Simulation summary

Sr2BiAlSe5 (Cmc21) by r2SCAN+rVV10 => shear elastic modulus 23.5 GPa, Young modulus 60.1 GPa, ν 0.28, ρ 5.45 g cm⁻³, modulus of hydrostatic compression 44.4 GPa, universal anisotropy index A^U 0.64
Ga1 Mg2 Rh1 Sr1 (P4/mmm) by DFT-r2SCAN => shear elastic modulus 24.7 GPa, Young modulus 64.6 GPa, ν 0.31, ρ 4.28 g cm⁻³, modulus of hydrostatic compression 56.0 GPa, universal anisotropy index A^U 6.0
Sc3Zr2 (C2/m) by DFT-r2SCAN => shear elastic modulus 39.5 GPa, Young modulus 99.1 GPa, ν 0.25, ρ 4.36 g cm⁻³, modulus of hydrostatic compression 67.1 GPa, universal anisotropy index A^U 0.25
pyrochlore neodymium zirconate by DFT-r2SCAN => shear elastic modulus 94.3 GPa, Young modulus 240 GPa, ν 0.27, ρ 6.30 g cm⁻³, modulus of hydrostatic compression 176 GPa, universal anisotropy index A^U 0.00 [experiment: shear modulus = 86 GPa (powder), Young's modulus = 162 GPa (293 K), Poisson's ratio = 0.271 (powder), density = 6.34 g/cm³, bulk modulus = 145 GPa (powder, high-pressure X-ray diffraction)]
As3 Sc4 Se1 (Cmmm) by DFT-r2SCAN => shear elastic modulus 63.0 GPa, Young modulus 154 GPa, ν 0.22, ρ 4.91 g cm⁻³, modulus of hydrostatic compression 91.5 GPa, universal anisotropy index A^U 0.35
Al1 Cr1 P1 (I4mm) by DFT-r2SCAN => shear elastic modulus 151 GPa, Young modulus 348 GPa, ν 0.15, ρ 5.00 g cm⁻³, modulus of hydrostatic compression 164 GPa, universal anisotropy index A^U 0.43
Mg1 Zn8 (I4/mmm) by DFT-r2SCAN => shear elastic modulus 11.7 GPa, Young modulus 33.5 GPa, ν 0.43, ρ 6.80 g cm⁻³, modulus of hydrostatic compression 79.3 GPa, universal anisotropy index A^U 9.3
Sc2Pd2Ge (C2/c) by DFT-r2SCAN => shear elastic modulus 41.5 GPa, Young modulus 112 GPa, ν 0.35, ρ 7.07 g cm⁻³, modulus of hydrostatic compression 121 GPa, universal anisotropy index A^U 0.88
Cs2LiVCl6 (P-3m1) by r2SCAN+U+rVV10 => shear elastic modulus 10.6 GPa, Young modulus 27.1 GPa, ν 0.27, ρ 3.37 g cm⁻³, modulus of hydrostatic compression 19.7 GPa, universal anisotropy index A^U 1.0
beta-sodium vanadyl phosphate by r2SCAN+U => shear elastic modulus 58.1 GPa, Young modulus 146 GPa, ν 0.26, ρ 3.38 g cm⁻³, modulus of hydrostatic compression 92.0 GPa, universal anisotropy index A^U 1.1
C₁₀H₈N₂O₄Zn (P1̄) by r2SCAN+rVV10 => shear elastic modulus 7.4 GPa, Young modulus 19.2 GPa, ν 0.29, ρ 1.98 g cm⁻³, modulus of hydrostatic compression 15.1 GPa, universal anisotropy index A^U 5.3
Ag2SbAsSe4 (Imma) by DFT-r2SCAN => shear elastic modulus 23.7 GPa, Young modulus 63.6 GPa, ν 0.34, ρ 6.67 g cm⁻³, modulus of hydrostatic compression 67.0 GPa, universal anisotropy index A^U 0.28
Bi2 Sn2 Te5 (P3̄m1) by r2SCAN+rVV10 => shear elastic modulus 18.2 GPa, Young modulus 45.6 GPa, ν 0.25, ρ 7.04 g cm⁻³, modulus of hydrostatic compression 28.3 GPa, universal anisotropy index A^U 2.1
Ir1 Si1 Te1 (P2₁/c) by DFT-r2SCAN => shear elastic modulus 94.1 GPa, Young modulus 232 GPa, ν 0.23, ρ 9.90 g cm⁻³, modulus of hydrostatic compression 143 GPa, universal anisotropy index A^U 0.36
Cu6 Sn5 Yb3 (Immm) by DFT-r2SCAN => shear elastic modulus 42.8 GPa, Young modulus 109 GPa, ν 0.28, ρ 9.16 g cm⁻³, modulus of hydrostatic compression 80.7 GPa, universal anisotropy index A^U 0.22
Ag8 Y1 Zn4 (I4/mmm) by DFT-r2SCAN => shear elastic modulus 28.2 GPa, Young modulus 77.3 GPa, ν 0.37, ρ 9.01 g cm⁻³, modulus of hydrostatic compression 99.7 GPa, universal anisotropy index A^U 0.65
Ca1 Mg1 Zn11 (C2/m) by DFT-r2SCAN => shear elastic modulus 40.2 GPa, Young modulus 102 GPa, ν 0.27, ρ 6.28 g cm⁻³, modulus of hydrostatic compression 72.5 GPa, universal anisotropy index A^U 0.76
Bi1 In2 Y1 (P4/mmm) by r2SCAN+rVV10 => shear elastic modulus 17.4 GPa, Young modulus 47.5 GPa, ν 0.37, ρ 8.34 g cm⁻³, modulus of hydrostatic compression 59.1 GPa, universal anisotropy index A^U 0.76
Cr1 Fe2 Ni5 (I4/mmm) by DFT-r2SCAN => shear elastic modulus 98.6 GPa, Young modulus 253 GPa, ν 0.28, ρ 8.50 g cm⁻³, modulus of hydrostatic compression 192 GPa, universal anisotropy index A^U 0.76
In5 Ni1 Rh4 (P4/mmm) by DFT-r2SCAN => shear elastic modulus 58.7 GPa, Young modulus 157 GPa, ν 0.34, ρ 10.7 g cm⁻³, modulus of hydrostatic compression 164 GPa, universal anisotropy index A^U 1.2
K3 O9 S3 Sb7 (P6₃) by DFT-r2SCAN => shear elastic modulus 13.5 GPa, Young modulus 35.0 GPa, ν 0.30, ρ 3.94 g cm⁻³, modulus of hydrostatic compression 28.7 GPa, universal anisotropy index A^U 1.3
O24 P6 Sb3 W1 (R3) by r2SCAN+U => shear elastic modulus 27.0 GPa, Young modulus 70.0 GPa, ν 0.30, ρ 3.86 g cm⁻³, modulus of hydrostatic compression 55.2 GPa, universal anisotropy index A^U 1.5
Au3 Ba1 Ca2 (Cmmm) by DFT-r2SCAN => shear elastic modulus 18.7 GPa, Young modulus 49.6 GPa, ν 0.32, ρ 8.56 g cm⁻³, modulus of hydrostatic compression 46.6 GPa, universal anisotropy index A^U 0.02
Ba8PtO2 (C2/m) by r2SCAN+rVV10 => shear elastic modulus 5.5 GPa, Young modulus 14.2 GPa, ν 0.28, ρ 4.08 g cm⁻³, modulus of hydrostatic compression 10.5 GPa, universal anisotropy index A^U 1.7